First-principles data

1. Al5GaP5As (Cm), +2% biaxial strain in the (001) plane, other dimensions held: GFN1-xTB (tight binding) E_strained − E_unstrained 8.200 meV atom⁻¹, direction-averaged in-plane stress σip (positive for tension) 2.925 GPa
2. InB4P5 (R3m): PBEsol (remark: without LO-TO splitting) highest optical phonon frequency at Γ 799 1/cm
3. Ti2GeAsTe2 (P-4m2), on the lattice of Ti2SiAsTe2: r2SCAN+D3(BJ) electronic density of states near the Fermi level (within about 0.2 eV) 0.343 states/eV per atom
4. TiAg2BeS4 (I-42m): LDA computed band gap 0.87 eV
5. MnFeCaP2 (I-4m2): PBEsol volume 14.1 Å³ per atom
6. rock-salt GaN (Fm-3m): PBEsol (remark: without LO-TO splitting) highest optical phonon frequency at Γ 240 1/cm [lab value: GaN (F-43m): highest zone-centre phonon 552 cm⁻¹]
7. Rb2TeO2F4 (C2/m): SevenNet-0 (machine-learned potential) volume 18.2 Å³ per atom
8. LaRhSiN (P4/nmm): PET-OMat-S (machine-learned potential) bulk modulus K 142 GPa
9. Pd2NbCd (P4/mmm): BEEF-vdW heat of formation -0.33 eV per atom
10. Cu4YMg (F-43m), on the lattice of MgYCo4: r2SCAN nearest-neighbor distance averaged over all atoms 2.607 Å, average distance from the Cu site to its 6 nearest neighbors 2.481 Å
11. Al5N4P (Imm2): optB86b-vdW electronic density of states near the Fermi level (within about 0.2 eV) 0.055 states/eV per atom
12. ZnNiLa2 (Amm2): HSE06 lowest q = 0 optical phonon frequency ν_opt (minus sign if imaginary) 39.43 1/cm
13. Mg2SnPbPAs3 (P1): LAK hole effective mass mh* harmonically averaged over directions 0.208 m0
14. HfSn2PtS8 (C2/m): LC-ωPBE computed minimum direct energy gap 6.029 eV
15. BaCuIn3 (Pm-3m): PBEsol volume 27.0 Å³ per atom
16. Ga2SeS (Cm): r2SCAN+D3(BJ) average distance from the Ga site to its 4 nearest neighbors 2.419 Å